DFT results

tetragonal CdCs2GeTe4 (100) surface (space group I-42m), 13.5 Å film / r2SCAN / computed minimum direct band gap 1.379 eV
hexagonal SnHgCa (10-10) surface (space group P6_3mc), 8.3 Å film / LDA / workfunction 4.3 eV
TaMoN2 (space group P-3m1), (11-20) surface, 8.6 Å film / r2SCAN / workfunction 3.7 eV
rhombohedral SnSrNa2Cl6 (space group R3), neutral Na-site vacancy (V_Na) (site 1 of 2), 30-atom cell / HSE06 / computed widest gap in the density of states around E_F 2.924 eV / computed energy separation between the highest filled and lowest empty states 1.049 eV / net spin magnetization integrated over the cell 1 μ_B / largest atomic spin magnetic moment 0.308 μ_B
V2Al3 (space group C2/m) / r2SCAN / unit cell dimension a 9.146 Å / b-axis length 3.379 Å / c 6.425 Å
hexagonal GaMn6ScGe5 (space group P-6m2), neutral Ge-site vacancy (V_Ge) (site 1 of 4), 39-atom cell, from the pure elements / PET-OMat-S (machine-learned potential) / defect formation enthalpy ΔH_f 2.7 eV
trigonal PtPdRuO6 (space group P312) / rVV10 / incompressibility 78 GPa
monoclinic GaB3N2P2 (space group Cm), Zn on the Ga site (Zn_Ga) (3-fold site), 1 in 4 / r2SCAN+D3(BJ) (remark: doubtful: a label or description may not fit the structure that was computed) / unit cell dimension a 11.97 Å / b-axis length 2.891 Å / c 10.14 Å
Mg5Pd4Ni (space group P4/mmm), Pt substituting for Pd (next to 8 Mg, 1 Ni and 5 Pd), 1 in 16 / r2SCAN+rVV10 (remark: doubtful: it includes the strain energy of another functional's geometry) / substitution energy E_sub -0.4 eV
hexagonal HfK2F6 (space group P-62m) / PBEsol / formation energy from the elements -3.4 eV/atom
tetragonal Li2HOCl (space group P4mm), freestanding sheet, 2 layers / rVV10 / cleavage energy E_cl 1.1 J/m²
monoclinic TiHfS2Se2 (space group Pm), freestanding sheet, 3 layers / LDA / workfunction 5.8 eV
GaAl2P2Sb (space group Cm), neutral Ga interstitial, 54-atom cell, from the pure elements / PET-MAD-S 1.6 (machine-learned potential) / defect formation enthalpy ΔH_f 2.2 eV
cubic In2Ir (110) surface (space group Fm-3m), 8.9 Å film / optB88-vdW / workfunction 4.6 eV
tetragonal ordered InAs0.2Sb0.8 (100) surface (space group I-4), 10.2 Å film / WC (remark: doubtful: the cells may differ in a second way, such as a distortion that only some of them made, so their differences needn't come from the stated change) / CBM depth below vacuum 3.9 eV
orthorhombic Ga3Zn4Sr2Ge (space group C222) / HISS / DOS within ~0.4 eV of E_F 0.292 states/eV per atom
tetragonal ZnAuTi4 (space group P4/mmm), Zr on the Ti site (Zr_Ti) (next to 8 Ti and 4 Zn), 1 in 16 / HISS / DOS within ~0.4 eV of E_F 0.416 states/eV per atom
tetragonal Ta2NiO6 (001) surface (space group P4_2/mnm), 18.0 Å film / PBEsol / largest atomic spin magnetic moment 1.554 μ_B
monoclinic ordered Ge0.125Si0.875 (space group P2/c), C on the Ge site (C_Ge), 1 in 4 / HSE06 (remark: doubtful: it includes the strain energy of another functional's geometry) / substitution energy E_sub 1.2 eV
tetragonal InPt3 (space group I4/mmm) / PBEsol / volume 16 Å³ per atom; vs experiment: InPt3 (Pm-3m): volume = 15.86 Å³/atom (diffraction)
RhPoBr, neutral Po-site vacancy (V_Po) in a sheet, 36-atom cell / PBEsol (remark: doubtful) / E_vac − E_VBM 4.8 eV
tetragonal PtLaAs (110) surface (space group I4_1md), 7.4 Å film / PBEsol / E_vac − E_VBM 3.6 eV
orthorhombic Cu8Au5Pd (space group Cmmm) / EAM (force field) / incompressibility 142 GPa
Ti4Rh5Al (space group P4/mmm), (110) surface, 8.2 Å film / PBEsol / workfunction 4.4 eV
orthorhombic Al2Mn2SiGe (space group Imma) / PET-OMat-S (machine-learned potential) / transverse elastic wave velocity in the polycrystal 3.557 km s⁻¹ / Debye temperature from elastic wave velocities 485.6 K
ST12 Ge, substitutional Cr (Cr_Ge) (site 1 of 2), 1 in 48 / r2SCAN / unit cell dimension a 5.955 Å / c 7.079 Å / average nearest-neighbor distance at the 4-coordinate dopant site 2.510 Å / change in average atomic volume 0.088 %
Sb2SeTe2 (space group P-1), Cl substituting for Se (6-fold site), 1 in 6 / rev-vdW-DF2 (remark: doubtful: it includes the strain energy of another functional's geometry) / substitution energy E_sub -0.4 eV
YWN3 (space group R3c), neutral W-on-Y antisite, 40-atom cell / HSE06 / computed widest gap in the density of states around E_F 1.403 eV / computed energy separation between the highest filled and lowest empty states 0.000 eV
HfS2, freestanding sheet / HSE06 / unit cell dimension a 3.649 Å / vertical distance between the top and bottom atoms 2.866 Å
scheelite-type RuKO4 (100) surface, 8.5 Å film / HSE06 (remark: doubtful: it includes the strain energy of another functional's geometry) / specific surface energy 0.3 J/m²
Gd2Mo3O12 (space group P-421m), N substituting for O (site 3 of 4), 1 in 24 / HSE06 / computed widest gap in the density of states around E_F 2.139 eV / computed energy separation between the highest filled and lowest empty states 2.123 eV / net spin magnetization integrated over the cell 29 μ_B / largest atomic spin magnetic moment 6.928 μ_B
Ti3AlCN (space group P-3m1), neutral Ti-on-Al antisite, 48-atom cell, from the pure elements / r2SCAN / defect formation enthalpy ΔH_f 1.0 eV